Computed values

altaite (PbTe) by DFT-PBEsol → volume 33.3 Å³/atom; vs lab value: volume = 33.36 Å³/atom (120 K, diffraction)
HfZrNbN3 (space group P-3m1) by DFT-PBEsol → volume 11.2 Å³/atom